DFT results

r2SCAN+rVV10 gives CSe2 (No. 62) an electron effective mass of 1.24 m_e. MACE-MPA-0 (machine-learned potential) gives Ca3HfRh8 (No. 156) an elastic constant C44 of 30.53 GPa, a Poisson's ratio (Hill average) of 0.348, a longitudinal speed of sound in a polycrystal of 4.548 km/s, a transverse speed of sound in a polycrystal of 2.198 km/s and an elastic Debye temperature of 282.9 K. WC gives In2Ga2PSb3 (No. 156) (-2.4% equibiaxial strain in (0001)) a calculated band gap of 0.0 eV. r2SCAN predicts that MnIr4Ge6 (No. 121) (remark: not the ground state) has a density of 11.03 g/cm³, a mean distance to the nearest neighbour of 2.451 Å, a lattice constant a of 6.475 Å, a lattice constant c of 9.044 Å and a mean distance from the Ir site to its 9 nearest neighbours of 2.628 Å. MGGAC gives LuNi3Si2 (No. 191) (+1% equibiaxial strain in (0001)) a density of states within about 0.2 eV of the Fermi level of 0.597 states/eV per atom. r2SCAN+SOC gives Pd2Cu13 (P-1) (remark: doubtful: it includes the strain energy of another functional's geometry) a formation energy of 0.0 eV/atom. TPSS predicts that CdZn2O3 (No. 156) has a calculated smallest direct gap of 0.217 eV. LDA predicts that wurtzite GaAs (No. 186) (-3% equibiaxial strain in (11-20)) has an electron effective mass of 0.14 m_e. When unstrained GaAs (zincblende, F-43m) is measured, the electron mass is 0.068 m_e (300 K). HSE06 predicts that B7N3P3As (No. 44) (at 4 GPa) has a volume of 9 Å³/atom. HSE06+D3(BJ) predicts that NbW2S3Se3 (No. 156) has a density of states within about 0.2 eV of the Fermi level of 0.204 states/eV per atom. PBEsol predicts that Fe2AuPdNi4 (No. 123) has a lowest optical phonon at the zone centre (negative if imaginary) of 111.2 cm⁻¹. TASK predicts that VMoGe3As (Cm) has a density of states within about 0.4 eV of the Fermi level of 0.297 states/eV per atom. LDA gives Ir4Rh4Zn4Al3Ga (P-42m) a calculated band gap of 0.0 eV. r2SCAN predicts that Pt4Cu3AgSb8 (No. 164) (fixed Pt4Cu3AgBi8 cell) has a mean distance to the nearest neighbour of 2.751 Å and a mean distance from the Sb site to its 6 nearest neighbours of 2.893 Å. r2SCAN+rVV10 gives PbTe (No. 186) a volume of 37 Å³/atom. In the lab, PbTe (Fm-3m) shows a volume of 33.90 Å³/atom (diffraction). PBEsol gives TaSi5CGe5 (P3m1) a volume of 20 Å³/atom. optPBE-vdW predicts that Fe3Zn (No. 166) has a formation energy of 0.1 eV/atom. r2SCAN gives Au3Mg (No. 139) a density of 14.77 g/cm³, a mean distance to the nearest neighbour of 2.896 Å, a lattice constant a of 4.096 Å, a lattice constant c of 8.249 Å and a mean distance from the Mg site to its 12 nearest neighbours of 2.903 Å. r2SCAN predicts that Hf6PtAl2 (P-62m) (-0.8% uniaxial strain along [1-100]) has a lattice constant a of 7.861 Å, a lattice constant c of 3.340 Å, a density of 12.19 g/cm³, a mean distance to the nearest neighbour of 2.818 Å, a shortest distance from Al to its first shell of neighbours of 2.917 Å and a longest distance from Al to its first shell of neighbours of 2.941 Å. Experiment gives unstrained Hf6PtAl2 (P-62m) a = 7.905, c = 3.344 Å (polycrystal, X-ray powder diffraction). RS-DDH predicts that orthorhombic SrSnO3 (Pnma) has a calculated band gap of 4.4 eV. As measured, it has a band gap of 4.16 eV. LDA+U predicts that TiBi2FeO6 (No. 148) has a magnetic moment of 0.4 μB/atom. PBEsol+SOC predicts that MnPt2Al (No. 65) (+3% equibiaxial strain in (010)) (remark: not the ground state) has a density of states within about 0.2 eV of the Fermi level of 0.534 states/eV per atom, a largest spin moment on one atom of 3.687 μB and a largest orbital moment on one atom, in size of 0.037 μB. PBEsol predicts that WPtNi2Al4 (R3m) has a volume of 13 Å³/atom. PBEsol predicts that TiPtSi2 (No. 47) has a volume of 14 Å³/atom.